RhW3 (No. 225) was studied in PET-OMat-S (machine-learned potential) (remark: without LO-TO splitting), where its highest zone-center phonon frequency equals 169 cm-1. Within HSE, KCuC2 (P4/mmm) (remark: without LO-TO splitting) is found to have a highest zone-center phonon frequency of 2035 cm-1. In experiments on KCuC2 (P42/mmc), the highest zone-centre phonon is 1959 cm⁻¹ (powder, Raman).